Co1 Mo1 Ru3 Ti3 (P4mm, #99) by r²SCAN → density 8.786 g/cm³, mean distance to the nearest neighbour 2.626 Å, lattice constant a 3.048 Å, lattice constant c 12.24 Å, mean distance from the Mo site to its 14 nearest neighbours 2.825 Å
Cr5 Mg1 O8 (F-43m, #216) by GGA-PBEsol (remark: doubtful) → largest spin moment on one atom 2.907 μB
C10H6S2 (P-1, #2) by rVV10 → mean electron mass 1.49 m_e
As3 Ga5 In3 Sb5 (Pmm2, #25) by r²SCAN → density 5.509 g/cm³, mean distance to the nearest neighbour 2.623 Å, lattice constant a 4.324 Å, lattice constant b 4.335 Å, lattice constant c 24.55 Å, mean distance from the Sb site to its 4 nearest neighbours 2.692 Å
Pb1 Sn1 Te2 (P-1, #2), P-1 ordering by HSE06 (remark: doubtful: it includes the strain energy of another functional's geometry) → energy relative to the C2/m order 0.822 meV/atom
Ge3Si (P21/m), +2% biaxial strain in the (001) plane, other dimensions held by LDA → energy relative to the unstrained cell 10.16 meV/atom, mean in-plane stress, positive in tension 3.659 GPa
Ga5 S1 Sb3 (P63/mcm, #193) by PET-OMAD-S (machine-learned potential) → lowest optical phonon at the zone centre (negative if imaginary) -64.34 cm⁻¹
ScPbIO6 (P312) by r²SCAN+rVV10 → energy of formation -1.7 eV/atom
Fe1 Mn1 S2 (P-4m2, #115), -1% isotropic strain within the (001) plane by PBEsol+DMFT (remark: not the ground state) → largest lasting moment of a d shell in the paramagnet 1.813 μB, largest instantaneous moment of a d shell 2.629 μB, mass enhancement of the quasiparticles 3.242
SnO2 (P6222) by LDA → calculated smallest direct gap 1.975 eV; vs experiment: SnO2 (P42/mnm): band gap = 3.47 eV (298 K)
InAl3SbAs3 (P3m1), +2% biaxial strain in the (0001) plane by HSE06 → volume 27 Å³/atom
Ge2 N2 O1 (Cmc21, #36), -0.75% strain applied along the [100] axis by GGA-PBEsol → energy relative to the unstrained cell 0.460 meV/atom, uniaxial stress, positive in tension -1.092 GPa
C15 PuAl2 by rMS-RPBEl (remark: not the ground state) → net moment 1.9 μB/atom
Co1 Cr6 Nb2 Ni1 Zr2 (P2/m, #10), at the lattice parameters of Ta2Nb2Cr6CoNi by r²SCAN+rVV10 → density of states within about 0.4 eV of the Fermi level 1.147 states/eV per atom
Bi1 Se3 Sn1 (R-3, #148), (0001) biaxial strain, ε∥ = +1.6%, ε⊥ = 0 by HSE06+D3 → calculated band gap 0.6 eV
Zr4NO (P-421m) by GGA-PBEsol → density of states within about 0.4 eV of the Fermi level 0.487 states/eV per atom, energy relative to the I41md order 1.831 meV/atom
Nb1 W7 (P4/mmm, #123), 4 GPa by r²SCAN → density of states within about 0.2 eV of the Fermi level 0.340 states/eV per atom
Pd1 S5 (C2/m, #12) by r²SCAN (remark: doubtful: it relaxed to a cell whose proportions differ from the given one's by over 8%) → mean electron mass 0.33 m_e
Ag1 F6 Pt1 (R-3, #148), P-1 symmetry prior to optimization by SevenNet-l3i5 (machine-learned potential) → energy of formation -1.3 eV/atom
Al1 B2 N3 (C2/m, #12), 1.5 GPa by rev-vdW-DF2 → volume 10 Å³/atom
Ca4 O5 S3 Sn2 (Pm, #6), -1% isotropic strain within the (001) plane by SCAN+rVV10 → calculated smallest direct gap 1.195 eV
Ta3W13 (Amm2) by OFR2 → density of states within about 0.4 eV of the Fermi level 0.397 states/eV per atom
C7H9N (Fdd2, #43) by vdW-DF3-opt2 → volume 9 Å³/atom; vs experiment: volume = 9.48 Å³/atom (120 K, diffraction)
Au1 Ni3 Sn3 (Cm, #8) by PET-OMat-S (machine-learned potential) → lowest optical phonon at the zone centre (negative if imaginary) 67.91 cm⁻¹
C2 Cs1 Cu1 (P4/mmm, #123), at the lattice parameters of RbCuC2 by GGA-PBEsol → median energy of the optical transitions 4.238 eV
As1 Ga3 P1 Sb1 (P3m1, #156), P3m1 ordering, 8% unlike pairs by r²SCAN → density 5.066 g/cm³, mean distance to the nearest neighbour 2.446 Å, lattice constant a 4.070 Å, lattice constant c 39.93 Å
Ga1 In3 P2 Sb2 (Pm, #6) by MACE-MPA-0 (machine-learned potential) → volume 30 Å³/atom
Cd1 Pb1 Se2 (Pmmn, #59) by rev-vdW-DF2 (remark: doubtful: the gap is so narrow that the bands may be inverted) → mean electron mass 0.31 m_e
Mo1 Te4 W1, freestanding sheet by r²SCAN → lattice constant a 3.498 Å, lattice constant b 6.323 Å, mean distance to the nearest neighbour 2.743 Å, height between the outermost atoms 4.122 Å
C10H10O4Te2 (P-1, #2), 1 GPa by DD-r²SCANH → calculated band gap 4.3 eV
Au1 H3 Rb4 (Fmmm, #69) by r²SCAN50 (remark: doubtful: the cells may differ in a second way, such as a distortion that only some of them made, so their differences needn't come from the stated change) → calculated smallest direct gap 4.381 eV
Co1 Ni1 Pd2 Si4 (Pm, #6) by PBEsol+DMFT → largest lasting moment of a d shell in the paramagnet 0.084 μB, largest instantaneous moment of a d shell 1.329 μB, mass enhancement of the quasiparticles 1.137